r2SCAN gives a (1 1 0) slab of zircon-type GeO4Th (film 12.8 angstroms in thickness) an electron affinity χ of 3.2 eV.
PBE predicts that the europium strontium oxide EuSrO2 [P4/mmm] has a magnetic moment of 1.7 μB/atom.
r2SCAN+rVV10 gives a sheet of Ge2Sb4SeTe7 [Cm] (2 layers) (remark: doubtful) an electron affinity χ of 5.1 eV.
MACE-MPA-0 (machine-learned potential) gives GeO7SiY2 [Cm] a V/N of 14 Å³/atom.
PET-OMat-S (machine-learned potential) gives the cobalt nickel titanium oxide CoNiTi2O6 [R3] (remark: not the ground state) a V/N of 10 Å³/atom.
PBEsol predicts that Ga5PAs4 [R3m] has a compression modulus of 72 GPa.
PBE gives O replacing N (next to 4 Ti and 2 Zr) in ordered Zr0.5Ti0.5N [P4/mmm] (25% O doping) a DOS near E_F (about ±0.4 eV) of 0.529 states/eV per atom.
PBEsol gives Fe substituting for Ni in beta1-NiZn [P4/mmm] (25% Fe) a DOS near E_F (about ±0.4 eV) of 0.709 states/eV per atom, a degree of spin polarisation around E_F of -49.65 %, a cell spin magnetic moment of 2.078 Bohr magnetons and a max. atomic spin moment m_s of 2.001 Bohr magnetons.
r2SCAN predicts that Cd replacing Tl in sodium thallium indium carbide NaTlIn2C2 [P-6m2] (1 out of 4) has a substitution energy of 0.6 eV.
LDA predicts that the (0001) surface of hcp Rh [P63/mmc] (15.2 Å film) has a DOS near E_F (about ±0.2 eV) of 1.751 states/eV per atom.
HSE06@PBE predicts that a neutral Mg-on-Zn antisite in ordered Mg0.5Cd0.25Zn0.25S [R3m] (32-atom simulation cell) has a calculated largest E_g near the Fermi energy of 3.026 eV and a calculated E_LUMO − E_HOMO of 3.026 eV.
PBEsol predicts that a (0001) slab of A-type Lu2O3 (film 17.2 angstroms in thickness) has a nearest-neighbor distance averaged over all atoms of 2.219 Å, a distance between the top and bottom atomic planes of the slab of 15.61 Å and a closest atom–atom distance of 2.144 Å.
PBE predicts that Ni has a DOS near E_F (about ±0.2 eV) of 1.694 states/eV per atom, a Fermi velocity averaged over the Fermi surface of 2.796 10⁵ m/s, a degree of spin polarisation around E_F of -79.91 % and a max. atomic spin moment m_s of 0.669 Bohr magnetons. Measurements on it find an ordered moment of 0.62 μB (for Ni, neutron scattering).
r2SCAN gives a (0 0 1) slab of ordered Zr0.2Ti0.8N [Immm] (film 22.9 angstroms in thickness) a work function Φ of 2.9 eV.
PBE gives the (110) surface of CoNi4Al5 [P4/m] (18.3 Å film) a DOS near E_F (about ±0.2 eV) of 0.546 states/eV per atom, a degree of spin polarisation around E_F of 2.50 % and a max. atomic spin moment m_s of 0.298 Bohr magnetons.
PBEsol gives a neutral Ca vacancy in ordered Ca3Sn0.5Ge0.5O [Fm-3m] (30-atom simulation cell) a mean outward NN displacement Δr around the defect of 0.131 Å and a maximum host-atom displacement Δr_max of 0.250 Å.
PBEsol predicts that ordered Ta0.5Nb0.5N [Cmc21] has a lowest Γ-point phonon frequency excluding acoustic modes (imaginary reported as negative) of 187.1 cm^-1.
r2SCAN gives Ga replacing Si in C3GeSi4 [P-43m] (1 out of 32) a substitution energy of 0.9 eV.
PBEsol gives the barium strontium platinum antimonide Ba2SrPt3Sb3 [R32] a D_calc of 8.651 g/cm^3, a nearest-neighbor distance averaged over all atoms of 2.906 Å, a lattice parameter along the a axis of 7.838 Å, a unit cell dimension c of 14.21 Å, a mean interatomic distance between barium and its 12 nearest neighbouring atoms of 3.527 Å and a mean interatomic distance between strontium and its 12 nearest neighbouring atoms of 3.524 Å.
SevenNet-l3i5 (machine-learned potential) predicts that ilmenite-type NaNbO3 [R-3] has a V/N of 13 Å³/atom. In experiments on NaNbO3 (R-3), the volume is 12.83 Å³/atom (diffraction).
AM05 predicts that rock-salt BrNa has a calculated E_g^dir of 4.243 eV. In the lab, it shows a band gap of 7.4 eV.
PBEsol gives Hf replacing Ta in titanium niobium tantalum carbide TiNb2TaC4 [P2/m] (1 out of 4) a DOS near E_F (about ±0.4 eV) of 0.326 states/eV per atom.
r2SCAN+D3(BJ) gives a two-dimensional (2D) nanosheet of ordered MoS0.5SeTe0.5 [P21/m] (2 monolayers) a cleavage energy E_cl of 0.4 J/m2.
r2SCAN+SOC gives the tungsten boride WB4 [Immm] (biaxially strained by +1.5% in the (001) plane) a DOS near E_F (about ±0.4 eV) of 0.098 states/eV per atom.
PBEsol predicts that intermetallic Ti4PdPt3Sn4 [P-43m] has an orientationally averaged effective hole mass (harmonic average) of 0.782 m₀.
PET-OMat-S (machine-learned potential) predicts that N replacing P in ordered InSb0.25P0.75 [P-43m] (1 out of 12) has a substitution energy of 1.4 eV.
PET-OMat-S (machine-learned potential) predicts that a (1 1 1) slab of L12 FePd3 [Pm-3m] (film 4.5 angstroms in thickness) has a surface energy γ of 1.4 J/m2.
PET-OMat-S+D3(BJ) (machine-learned potential) predicts that As2GaIn2Sb [Cm] has a V/N of 29 Å³/atom.
r2SCAN+rVV10 gives a two-dimensional (2D) nanosheet of ordered SnTe0.5SSe0.5 [Cm] (2 monolayers) (remark: doubtful) a VBM depth below vacuum of 5.7 eV.
PBEsol gives a neutral Cd self-interstitial in cadmium magnesium oxide CdMg2O3 [I-4m2] (30-atom supercell, referenced to the pure elements) (remark: doubtful: it includes the strain energy of another functional's geometry) a formation energy of 3.6 eV.
HSE06@PBE gives a (1 1 0) slab of Nowotny–Juza LiNZn (film 7.0 angstroms in thickness) a VBM depth below vacuum of 3.8 eV.
PET-MAD-S 1.6+D3(BJ) (machine-learned potential) gives Sn3S5Se [Cm] a formation energy of -0.6 eV atom⁻¹.